DFT results

Formula	Space group	Theory	Elastic constant C33 [GPa]	Elastic constant C44 [GPa]	Elastic constant C66 [GPa]	experimental value
half-Heusler ErPdBi	-	vdW-DF3-opt2	137	41.5	41.5	-
2H-SnS2	P-3m1	optB86b-vdW	27.8	10.1	45.0	C33 39 GPa (2H (also labelled 1T), trigonal berndtite, single crystal, 295 K, rho*v_L^2 from time-domain Brillouin scattering velocity)
α-Ti	P6_3/mmc, no. 194	rev-vdW-DF2	193	41.4	48.3	C33 181 GPa (hcp alpha, single crystal, ultrasonic), C44 46.5 GPa (α (hcp), single crystal, 298 K), C66 35.2 GPa (single crystal)
diaspore (AlO(OH))	-	r²SCANh	259	102	134	-